Computed values

Task: estimate the HSE06@PBE result for a neutral Si-on-Ge antisite in GeSiO4 [Pmn21] (48-atom cell).
Answer: calculated largest gap near EF 4.957 eV and calculated highest occupied to lowest unoccupied eigenvalue gap 4.957 eV

Task: estimate the HSE result for an atomically thin sheet of HNaO.
Answer: calculated largest gap near EF 4.986 eV and calculated highest occupied to lowest unoccupied eigenvalue gap 4.986 eV

Q: What does HSE give for MoSe₄W [#187]?
A: The calculated largest gap near EF is 1.267 eV and the calculated highest occupied to lowest unoccupied eigenvalue gap is 1.267 eV.
When Mo0.5W0.5Se2 (monolayer, P63/mmc) is measured, the optical gap is 1.65 eV (monolayer, 12 K, photoluminescence).

Q: What does WC give for Mg₄O₈TiZr [#12]?
A: The calculated largest gap near EF is 2.985 eV and the calculated highest occupied to lowest unoccupied eigenvalue gap is 2.985 eV.

Task: estimate the HSE result for a neutral bromine vacancy in BrClV [#8] (36-atom host supercell) (remark: doubtful).
Answer: calculated largest gap near EF 2.076 eV

Task: estimate the HSE result for germanium at the bismuth position (site 2 of 2) in Bi₂NiS₆Ti [#146] (site fraction 1/8) (remark: not the ground state).
Answer: calculated largest gap near EF 0.666 eV, calculated highest occupied to lowest unoccupied eigenvalue gap 0.305 eV, net magnetic moment of the simulation cell (spin only) 7 μB and maximum site-projected spin moment 1.502 μB

Task: estimate the r²SCAN result for a neutral germanium vacancy in GeN₂OSi [#8] (-1.5% biaxial epitaxial strain on (001) (ordered-phase indexing), 35-atom simulation cell) (remark: doubtful).
Answer: calculated largest gap near EF 2.232 eV and calculated highest occupied to lowest unoccupied eigenvalue gap 1.266 eV

Q: What does PBE+D3(BJ) give for a neutral N vacancy (next to 1 Si) in ZnSiN2 [P3m1] (36-atom cell) (remark: doubtful)?
A: The calculated largest gap near EF is 0.541 eV.